Computed values

SevenNet-l3i5+D3(BJ) (machine-learned potential) run on Al2LaO6Y (space group I-42m), at 1.5 GPa finished: volume = 10.5 Å³/atom
PET-OMat-S (machine-learned potential) run on ScAlO3 (space group C2/m), +1.5% biaxial strain in the (001) plane finished: volume = 10.9 Å³/atom [measured: unstrained ScAlO3 (Pnma): volume = 9.30 Å³/atom (293 K, diffraction)]
DFT (LDA) run on HgS2Zn (space group R3m) finished: volume = 21.6 Å³/atom
DFT-PBE run on tin dioxide (space group Fd-3m) finished: volume = 15.5 Å³/atom [measured: SnO2 (P42/mnm): volume = 11.91 Å³/atom (diffraction)]
MEAM (force field) run on Mn3Co2Ni7 (space group P2/m) finished: volume = 11.3 Å³/atom
DFT-PBE run on α-boron trioxide (space group P3_121) finished: volume = 9.3 Å³/atom [measured: volume = 9.05 Å³/atom (diffraction)]
DFT-r2SCAN run on AlCuRh (space group P3m1), at 9 GPa finished: volume = 12.7 Å³/atom
DFT-PBEsol run on BC2Ge2 (space group I4/mmm) finished: volume = 11.8 Å³/atom
GFN1-xTB (tight binding) run on GeSi (space group Pnma), +3% uniaxial strain along [010] finished: volume = 23.4 Å³/atom
GFN1-xTB (tight binding) run on SC16 GaAs (space group Pa-3), at 1.5 GPa finished: volume = 21.5 Å³/atom [measured: GaAs (F-43m) at ambient pressure: volume = 22.59 Å³/atom (diffraction)]
DFT-PBEsol run on N2TaW (space group Pmm2), +0.5% biaxial strain in the (010) plane finished: volume = 10.4 Å³/atom
DFT-r2SCAN run on B2 cobalt aluminide finished: volume = 11.2 Å³/atom
GFN1-xTB (tight binding) run on wurtzite InAs (space group P63mc) finished: volume = 28.1 Å³/atom [measured: InAs (F-43m): volume = 27.79 Å³/atom (diffraction)]
DFT-PBEsol run on In2NSb (space group P-4m2) finished: volume = 23.7 Å³/atom
DFT-PBEsol run on Al2GaInN4 (space group Cm), -2.4% uniaxial strain along [010] finished: volume = 11.7 Å³/atom
r²SCAN+D4 run on MgO5Zn4 (space group C2/m), +2.25% uniaxial strain along [001] finished: volume = 9.7 Å³/atom
DFT-PBEsol run on AgF4Sc (space group P4/mmm), at 8 GPa finished: volume = 15.1 Å³/atom
SevenNet-0 (machine-learned potential) run on ScIn2GaN4 (space group Cm), -1.5% biaxial strain in the (001) plane finished: volume = 14.4 Å³/atom
DFT-PBEsol run on Co6MoTa (space group P4/mmm), at 7.5 GPa finished: volume = 11.1 Å³/atom
PET-OMat-S (machine-learned potential) run on thortveitite-type manganese pyrovanadate, +1% biaxial strain in the (100) plane finished: volume = 13.4 Å³/atom [measured: unstrained Mn2V2O7 (C2/m): volume = 12.85 Å³/atom (diffraction)]
PET-OMat-S (machine-learned potential) run on manganese telluride (space group P6_3/mmc) (remark: doubtful: it relaxed to a cell whose proportions differ from the given one's by over 8%) finished: volume = 23.3 Å³/atom [measured: MnTe (Fm-3m): volume = 26.73 Å³/atom (diffraction)]
RPBE run on AsGa2In2P3 (space group R3m), +1.5% biaxial strain in the (0001) plane finished: volume = 26.1 Å³/atom
DFT-PBE run on CrF6K2Mg (space group I4/mmm), at 5 GPa finished: volume = 13.3 Å³/atom
DFT-PBEsol run on lanthanum digermanide (space group P-3m1) finished: volume = 23.2 Å³/atom